Simulation summary

Formula & Symmetry & Case & Method & Atomic volume [A^3/atom] & measured \\
\hline
trigonal Al8NAs4Sb3 & P3m1, trigonal & - & PET-OMat-S (machine-learned potential) & 24.1 & - \\
cubic CuPt7 & Fm-3m, cubic & -0.5% uniaxial deformation along [110] & GFN1-xTB (tight binding) & 16.8 & unstrained CuPt7 (Fm-3m): volume = 14.77 Å³/atom (diffraction) \\
tetragonal HgBa2CoO4 & P4/mmm, tetragonal & - & DFT (PBEsol) & 17.5 & - \\
monoclinic Ge2Sb2STe4 & Cm, monoclinic & - & DFT (PBE) & 30.9 & - \\
tetragonal HfZr3O8 & P-42m, tetragonal & (110) biaxial strain, ε = -1% & PET-OMat-S (machine-learned potential) & 11.3 & - \\
Cu2InAlO4 & P-3m1 & - & DFT (PBEsol) & 11.8 & - \\
orthorhombic Mg3PAs & Pmm2, orthorhombic & (001) biaxial strain, ε = +3% & DFT (PBEsol) & 23.7 & - \\
bcc silver & - & - & DFT (PBE) & 18.0 & Ag (Fm-3m): volume = 17.06 Å³/atom (diffraction) \\
rhombohedral NbS2 (niobium disulfide) & R-3m, rhombohedral & - & DFT (LDA) & 18.5 & - \\
tetragonal Nb3RuCN2 & I4mm, tetragonal & P = 4 GPa & SevenNet-0 (machine-learned potential) & 11.9 & - \\
hexagonal Ta2NbN3 & P-6, hexagonal & (10-10) biaxial strain, ε = -2% & DFT (PBEsol) & 10.9 & - \\
rhombohedral Ni3Fe & R-3m, rhombohedral & P = 6 GPa & DFT (PBEsol) & 10.3 & Ni3Fe (Pm-3m) at ambient pressure: volume = 11.14 Å³/atom (diffraction) \\
tetragonal Sr2TiNbO6 & P4/mmm, tetragonal & - & SevenNet-0 (machine-learned potential) & 13.0 & - \\
Hf2Ti2C3N & R3m & +1.6% uniaxial strain along [1-100] & DFT (PBEsol) & 11.1 & - \\
orthorhombic NbTaV2O8 & Pmmm, orthorhombic & - & MACE-MPA-0 (machine-learned potential) & 11.6 & - \\
6H-silicon carbide & P6_3mc, hexagonal & (11-20) biaxial strain, ε = +2.4% & EDIP (force field) & 10.7 & unstrained SiC (6-layer polytype, P63mc): volume = 10.36 Å³/atom (diffraction) \\
monoclinic LaYNb2O8 & P2, monoclinic & - & DFT (PBEsol) & 12.8 & - \\
tetragonal CdZnTe2 & P-4m2, tetragonal & - & bond-order (force field) & 30.6 & - \\
orthorhombic MnFePtNi5 & Imma, orthorhombic & - & DFT (PBEsol) & 11.4 & - \\
tetragonal NbAs2 (niobium diarsenide) & I4/mmm, tetragonal & - & DFT (LDA) & 16.1 & NbAs2 (C2/m): volume = 18.01 Å³/atom (295 K, diffraction) \\
tetragonal Pb2TiTaO6 & P4/mmm, tetragonal & -0.5% uniaxial deformation along [100] & DFT (PBEsol) & 12.7 & - \\
monoclinic NaLiBi2Hf4O12 & Pm, monoclinic & - & DFT (r2SCAN) & 12.8 & - \\
monoclinic PdPtCo2O4 & C2/m, monoclinic & +3% uniaxial deformation along [001] & DFT (PBE) & 10.7 & - \\
rhombohedral Sn2Si3CGe4 & R3m, rhombohedral & P = 4 GPa & vdW-DF & 22.7 & - \\
tetragonal Ca2GaTaN4 & P4mm, tetragonal & - & DFT (PBEsol) & 14.0 & - \\
GeSi4C5 & R3m & at 2.5 GPa & GFN1-xTB (tight binding) & 11.5 & - \\
orthorhombic Na4Mg2SeS3 & Fmm2, orthorhombic & +4.5% uniaxial deformation along [010] & PET-OMat-S (machine-learned potential) & 26.6 & - \\
tetragonal ZrNbCN & P4/mmm, tetragonal & - & DFT (PBE) & 11.8 & - \\
rhombohedral SnSi4 & R-3m, rhombohedral & (10-10) biaxial strain, ε = -1.2% & DFT (PBE) & 22.8 & - \\
orthorhombic SnSiO4 & Cmmm, orthorhombic & (010) biaxial strain, ε = -0.75% & PW91 & 10.3 & - \\
rhombohedral GeSc2Te4 & R-3m, rhombohedral & - & rVV10 & 30.1 & - \\
monoclinic TaSi5Ge6 & C2, monoclinic & - & GFN1-xTB (tight binding) & 23.0 & - \\